First-principles data

- cubic perovskite BaVO3: PET-OMat-S (machine-learned potential) volume 12.9 Å3/atom
- TiV3S5Te3 in P3m1: r2SCAN+D3(BJ) density 4.966 g cm⁻³, average nearest-neighbour interatomic distance 2.464 angstrom, lattice constant a 3.364 angstrom, c-axis length 25.38 angstrom, average of the 3 shortest interatomic distances from the Ti site 2.379 angstrom
- Hf4TiSe8Te2 in No. 156: SCAN (remark: doubtful: it includes the strain energy of another functional's geometry) formation enthalpy -1.29 eV per atom
- chalcopyrite zinc silicon diphosphide, -0.8% (110) biaxial strain: revPBE0 computed minimum direct energy gap 2.632 eV [expt.: unstrained ZnSiP2 (I-42d): smallest direct gap 3.03 eV (80 K, thermoreflection)]
- Cr4InTe8 in F-43m, spins tetrahedral: HSE06 computed band gap 0.00 eV
- Ni7Si in No. 187: r2SCAN N(E) within ~0.2 eV of EF 1.270 states/eV per atom, electron spin polarization in an energy window around EF -70.22 %, maximum site-projected spin moment 0.786 μB
- Ge3Sc2Se3Te3 in No. 160, +3.6% biaxial strain in (0001), no Poisson relaxation: TM N(E) within ~0.4 eV of EF 0.267 states/eV per atom
- YAg2Ga2 in I4/mmm, at 7.5 GPa: HSE06 computed band gap 0.00 eV
- Pb8SSe7 in No. 187: PBEsol me* 0.22 m₀
- TiSn2NbSe8 in P3m1: vdW-DF-cx N(E) within ~0.4 eV of EF 0.339 states/eV per atom
- lonsdaleite germanium: PBEsol volume 22.8 Å3/atom [expt.: Ge (Fd-3m): volume 22.63 Å³/atom (298 K, diffraction)]
- KHgCl3 in No. 221: HSE06 softest optical mode frequency at q = 0 (negative if unstable) -43.89 cm^-1
- NiPtTe10 in No. 12, +2% (001) biaxial strain: HSE06 N(E) within ~0.4 eV of EF 0.318 states/eV per atom
- V8Zn in No. 139: vdW-DF3-opt1 computed band gap 0.00 eV
- krypton (Kr) in No. 194, P = 8 GPa: LDA me* 0.31 m₀ [expt.: Kr (solid, Fm-3m) at ambient pressure: electron mass 0.5 m_e (from Wannier series of methyl iodide impurity, impurity absorption spectra)]
- potassium lithium tungstate (KLiWO4) in No. 82: PBE0 computed band gap 7.18 eV